Calculated properties

compound	space group	system	functional	remark	result	observed
α-CF4	C2/c	+0.5% biaxial strain in the (001) plane	G0W0+BSE	-	binding energy E<sub>bind</sub> of the lowest momentum-direct exciton 3.631 eV; energy of the lowest optically active exciton 12.03 eV; refractive index at 589 nm including excitonic effects 1.295	-
RbCl<sub>3</sub>	R-3m, No. 166	fixed KCl<sub>3</sub> cell	G0W0+BSE	-	binding energy E<sub>bind</sub> of the lowest momentum-direct exciton 3.587 eV; energy of the lowest optically active exciton 4.986 eV	-
HgCl	I4/mmm	-	G0W0+BSE	-	binding energy E<sub>bind</sub> of the lowest momentum-direct exciton 0.733 eV; energy of the lowest optically active exciton 4.547 eV; refractive index at 589 nm including excitonic effects 2.227	refractive index = 1.97 (tetragonal, at 589 nm, lower of two listed values)
CsO<sub>2</sub>Cl	Cmcm, No. 63	-	HSE06+BSE	-	binding energy E<sub>bind</sub> of the lowest momentum-direct exciton 3.329 eV	-
C4H3N3	Pc	+3% uniaxial strain along [001]	HSE06+BSE	-	binding energy E<sub>bind</sub> of the lowest momentum-direct exciton 2.314 eV; energy of the lowest optically active exciton 3.767 eV; refractive index at 589 nm including excitonic effects 1.856	-
SnBi<sub>2</sub>SrO<sub>6</sub>	R3, No. 146	-	HSE06+BSE	-	binding energy E<sub>bind</sub> of the lowest momentum-direct exciton 0.465 eV; energy of the lowest optically active exciton 3.792 eV; refractive index at 589 nm including excitonic effects 2.492	-
AlLuH<sub>4</sub>F<sub>2</sub>	I4/mmm, No. 139	-	HSE06+BSE	doubtful	binding energy E<sub>bind</sub> of the lowest momentum-direct exciton 1.459 eV; energy of the lowest optically active exciton 3.362 eV; refractive index at 589 nm including excitonic effects 1.826	-
RbMgBiCl6	P312	at 4.5 GPa	HSE06+BSE	-	binding energy E<sub>bind</sub> of the lowest momentum-direct exciton 0.827 eV; energy of the lowest optically active exciton 4.104 eV; strong optical absorption onset E<sub>onset</sub> at 10 μm⁻¹ 3.951 eV; reflectivity R(λ = 589 nm) 12.30 %; optical constant n at 589 nm 2.080	-
COS	R3m	at 2 GPa	HSE06+BSE	-	binding energy E<sub>bind</sub> of the lowest momentum-direct exciton 3.206 eV; energy of the lowest optically active exciton 4.981 eV; refractive index at 589 nm including excitonic effects 1.893	COS (R3m): refractive index = 1.574 (film, at 670 nm, 50 K, two-angle laser interferometry)
KB<sub>2</sub>BiO<sub>6</sub>	R-3, No. 148	-	HSE06+BSE	-	binding energy E<sub>bind</sub> of the lowest momentum-direct exciton 1.466 eV; energy of the lowest optically active exciton 2.705 eV	-
GaLiK<sub>2</sub>F<sub>6</sub>	Fm-3m, No. 225	at 7.5 GPa	HSE06+BSE	-	binding energy E<sub>bind</sub> of the lowest momentum-direct exciton 2.168 eV; energy of the lowest optically active exciton 7.835 eV; refractive index at 589 nm including excitonic effects 1.535	-
Al<sub>6</sub>Se<sub>5</sub>S	P3m1, No. 156	biaxially strained by -1.5% in the (0001) plane	HSE06+BSE	-	binding energy E<sub>bind</sub> of the lowest momentum-direct exciton 0.393 eV; energy of the lowest optically active exciton 2.811 eV; refractive index at 589 nm including excitonic effects 2.859	-